Calculated properties

1. Ga5PAs4 (R3m): GGA-PBE bulk modulus B 64 GPa
2. B2 nickel monoaluminide, (110) face, 4.1 Å film: r²SCAN (remark: doubtful: it includes the strain energy of another functional's geometry) surface energy per unit area 1.87 J/m^2
3. germanium carbide (P6_3/mmc), freestanding sheet, 3 layers: DFT-LDA CBM depth below vacuum 4.19 eV
4. Ga3In2AsSb4 (Cm): PET-OMat-S (machine-learned potential) bulk modulus B 43 GPa
5. ThTiB4 (Cmmm), lanthanum dopant on a thorium site, 1 in 4: r²SCAN ΔE_sub 0.91 eV
6. Cd2HgZn2S5 (R3m): r²SCAN average volume per atom 23.1 Å3/atom
7. titanium disulfide (P6_3/mmc), freestanding sheet, 2 layers: PBE+D3(BJ) calculated E_gap 0.37 eV [experimental value: TiS2 (P-3m1): band gap = 1.0 eV (film, 1 layer, ARPES)]
8. InGa3S4 (P3m1), chlorine dopant on a sulfur site (site 3 of 4), 1 in 16: r²SCAN (remark: doubtful: the moment doesn't fit the electron count, so bands are partly filled on this k-mesh) M_tot per cell 0.556 Bohr magnetons, largest atomic spin magnetic moment 0.073 Bohr magnetons
9. CuAsS, (001)-oriented slab, about 11 Å thick, with Li for the outermost As: PBE+D4 IP 4.41 eV
10. SrPbHfRuO6 (Pmmm): GGA-PBE (remark: doubtful) DOS within ~0.4 eV of E_F 0.286 states/eV per atom, largest atomic spin magnetic moment 1.353 Bohr magnetons
11. zinc-blende GaN (F-43m), (110) surface, 8.1 Å film: HSE06@PBE calculated direct band gap 2.832 eV [experimental value: bulk GaN (zincblende, F-43m): band gap = 3.3 eV (0 K)]
12. GeBi2Te4 (R-3m), freestanding sheet, 1 layer: r2SCAN+rVV10 CBM depth below vacuum 4.17 eV